Li5Mo7N12 (C2/m) was studied in DFT-r2SCAN (remark: the magnetic order is undecided), where its largest local moment equals 0.65 Bohr magnetons, its Js equals 0.05 T, its absolute DOS spin polarization at EF equals 41 % and its lowest energy among non-FM spin configurations, referenced to FM equals 1.8 meV per magnetic atom.
Zr8Ru2N5 (P4/nmm) was studied in DFT-r2SCAN, where its formation energy from the elements equals -1.49 eV per atom.
CsCl-type CoBe was studied in DFT-r2SCAN (remark: the magnetic order is undecided), where its largest local moment equals 0.51 Bohr magnetons, its Js equals 0.31 T, its absolute DOS spin polarization at EF equals 64 % and its lowest energy among non-FM spin configurations, referenced to FM equals 3.1 meV per magnetic atom.
Within revTPSS, Cs2SrF4 (I4/mmm) is found to have a magnetic moment of 0.00 μ_B/atom.
Within DFT-r2SCAN, LuZnBe(PO4)F4 (Pmma) is found to have a bulk modulus B of 124 GPa.
ordered Mg0.7Zn0.3O (Cmmm) was studied in DFT-HSE06, where its calculated smallest direct gap equals 5.20 eV, its density equals 4.63 g/cm³ and its formation energy with respect to competing phases equals 37 meV/atom.
Within DFT-r2SCAN, GdAg7CdSn3Te4Se8 (P1) (remark: the magnetic order is undecided) is found to have a largest local moment of 6.98 Bohr magnetons, a Js of 0.12 T and a lowest energy among non-FM spin configurations, referenced to FM of 0.0 meV per magnetic atom.
ScGeTe3 (R-3) was studied in r2SCAN+rVV10, where its magnetic moment equals 0.00 μ_B/atom.
The (11-20) surface of LiNbO3-type MgTiO3 (R3c) was studied in DFT-r2SCAN, where its surface energy γ equals 1.55 J m-2.
Within DFT-HSE06, Sr2Cu2CoO2S2 (I4/mmm) is found to have a calculated band-gap energy of 2.63 eV.
Within r2SCAN+U, the (100) face of MnO2 (manganese dioxide) (Pnnm) (on: cation) is found to have a cation-site H2O adsorption energy of -1.19 eV, a cation-site NH3 adsorption energy of -1.59 eV and an E_ads(H2O) − E_ads(NH3) on a metal or metalloid ion of 0.40 eV.
Within r2SCAN+rVV10, CsNbSe2 (P-6m2) is found to have a cell volume per atom of 25.0 A^3/atom.
Within DFT-r2SCAN, VMo7PdAu3 (P2/m) is found to have a calculated band-gap energy of 0.00 eV.
MgAl2S4 (magnesium thioaluminate) (R-3m) was studied in r2SCAN+rVV10, where its calculated band-gap energy equals 2.45 eV. Experiment gives MgAl2S4 (Pnma) a band gap of 4.33 eV (single crystal, 13 K, optical absorption).
Within DFT-r2SCAN, Ba3ScPt2Zn2O3 (P4/nmm) (remark: the magnetic order is undecided) is found to have a magnetic moment of 0.05 μ_B/atom.
Within r2SCAN+rVV10, CaZrS3 (calcium zirconium sulfide) (C2/m) is found to have a formation energy from the elements of -2.04 eV per atom.